DFT results

Zr3CN in No. 155 | GGA-PBE (remark: doubtful: it includes the strain energy of another functional's geometry) | formation energy -1.06 eV/atom
MoS2 (molybdenum disulfide), nanosheet | PBE+D3(BJ) | lattice constant a 3.152 Å | mean distance to the nearest neighbour 2.403 Å | height between the outermost atoms 3.137 Å
Co6NiPd in Pmn21, 2 + 2 superlattice | GGA-PBEsol | density 9.807 g/cm³ | mean distance to the nearest neighbour 2.442 Å | lattice constant a 2.519 Å | lattice constant b 16.12 Å | lattice constant c 4.326 Å | mean distance from Pd to its 12 nearest neighbours 2.526 Å
InSbTe3, nanosheet, 2L, θ = 180°, Te atop Sb | PBE+D3 (remark: doubtful) | electron affinity 4.24 eV
HfZrSn2S6Se2 in P3m1, 2 + 2 superlattice | PBE+D3(BJ) | formation energy -1.01 eV/atom
matlockite-type BaFBr in No. 129 | GLLB-SC | mean electron effective mass 0.51 m_e
ordered In0.5Ga0.5S, nanosheet, bilayer, 180° twist, S on top of S | PBEsol+D3(BJ) (remark: doubtful) | electron affinity 4.86 eV
TaVCo6 in Cmme, 2 + 2 superlattice | GGA-PBEsol | volume 11.2 Å³/atom
Ga2AlInN2As2 in P3m1, 1 + 1 superlattice | GGA-PBEsol | density 5.415 g/cm³ | mean distance to the nearest neighbour 2.150 Å | lattice constant a 3.602 Å | lattice constant c 12.53 Å | mean distance from Al to its nearest neighbour 1.894 Å | mean distance from In to its nearest neighbour 2.145 Å
Au2SrEuAs2 in No. 164 | GGA-PBEsol | net magnetic moment 1.16 μB/atom
Mg3In3Si2 in Pm | r2SCAN+D3(BJ) | calculated band gap 0.00 eV
GaAlP2 in P-4m2 | revPBE | hole mass (harmonic mean over directions) 0.278 m_e
Co2FeMn in No. 71 | LDA | density of states within about 0.4 eV of the Fermi level 1.343 states/eV per atom | spin polarisation near the Fermi level -8.21 % | largest spin moment on one atom 2.377 μB
CdCl2 (cadmium chloride), nanosheet, bilayer, 180° twist, Cl on top of Cl | MS2 | electron affinity 3.94 eV
PtS2 (platinum disulfide), nanosheet, parallel bilayer, S-on-S stacking | HSE06@PBE | calculated smallest direct gap 2.258 eV
Pb2Si2CGe3 in No. 25 | GGA-PBEsol | formation energy 0.37 eV/atom
rock-salt magnesium sulfide | r²SCAN | density 2.671 g/cm³ | mean distance to the nearest neighbour 2.597 Å | lattice constant a 5.195 Å | mean distance from S to its 6 nearest neighbours 2.597 Å; vs expt.: density 2.7 g/cm³, a = 5.2 Å (cubic, 298 K)
AlGaAsP in No. 160, (2,2) superlattice | PBE+D3 | volume 21.9 Å³/atom
AlInNAs in No. 25 | GGA-PBE | volume 18.8 Å³/atom
AgPd in P3m1, 2 + 2 superlattice | GGA-PBEsol (remark: doubtful) | density of states within about 0.4 eV of the Fermi level 0.727 states/eV per atom
CoCl2 (cobalt chloride), nanosheet | HSE | largest spin moment on one atom 2.632 μB
PdPtSe4 in No. 10 | PBE+D3(BJ) | density 8.741 g/cm³ | mean distance to the nearest neighbour 2.518 Å | lattice constant a 4.764 Å | lattice constant b 3.768 Å | lattice constant c 6.535 Å | β of the conventional cell 90.31 °
BAlSbAs in Pm, 3 + 3 superlattice | PET-OMat-S (machine-learned potential) | volume 21.3 Å³/atom
VS2 (vanadium disulfide), nanosheet | PBE+D3(BJ) | formation energy -0.89 eV/atom
In2MnAlO6 in P-6m2, 1 + 1 superlattice | r²SCAN | net magnetic moment 0.40 μB/atom
B4N2AsP in No. 160, (1,1) superlattice | LDA | volume 9.0 Å³/atom
Co2Sb2PS in No. 6 | GGA-PBEsol | formation energy -0.42 eV/atom
Al2CuS4, nanosheet, parallel-stacked bilayer with S directly above non-interfacial S | PBE+D3(BJ) | calculated band gap 0.00 eV
SnHfSrBaO6 in No. 166, (2,2) superlattice | GGA-PBE | volume 14.4 Å³/atom
half-Heusler TiNiGe in F-43m | GGA-PBE | volume 15.2 Å³/atom
bcc vanadium | LDA | volume 12.6 Å³/atom; vs expt.: volume 13.85 Å³/atom (300 K, diffraction)
ordered Si0.5Ge0.5 in No. 51, (2,2) superlattice | Tersoff (force field) | shear modulus (Hill average) 55.81 GPa | Young's modulus (Hill average) 137.7 GPa